Simulation summary

At the DFT (PBEsol) level, O3-NaScO$_2$ shows an a of 3.150 Å, a cell parameter along the c axis of 16.23 Å, a calculated density of 3.570 g cm⁻³ and a nearest-neighbor distance averaged over all atoms of 2.201 Å. When it is measured, a = 3.166, c = 16.27 Å (diffraction).
According to DFT (PBE), YSc2Al2N5 (R3m) (at 1.5 GPa) has a theoretical minimum direct band gap of 1.304 eV.
According to vdW-DF-cx, Hf3RuN4 (R-3m) (on the lattice of Hf3NbN4) has a theoretical band gap of 0.00 eV.
According to DFT (PBE), W$_3$Nb$_2$ (Fmmm) (in the unit cell of W$_3$Mo$_2$) has an electronic density of states near the Fermi level (within about 0.2 eV) of 0.507 states/eV per atom.
At the DFT (PBEsol) level, InGaSb2 (P3m1) shows a volume of 31.6 A^3/atom.
According to DFT (LDA), Ta4GeC3 (P-43m) (+1% uniaxial strain along [001]) has a calculated density of 11.06 g cm⁻³, a nearest-neighbor distance averaged over all atoms of 2.130 Å, a smallest first-neighbour distance of germanium of 2.509 Å, a first-shell Ge bond distance (max.) of 2.509 Å and an average lateral strain of -0.367 %.
At the r²SCAN+rVV10 level, ZnCd2Hg3S3Te3 (Cm) shows a ΔE$_f$ of -0.39 eV/atom.
According to DFT (PBE), a 2D form of CoTe$_2$ has a softest optical mode frequency at q = 0 (negative if unstable) of 105.8 cm^-1.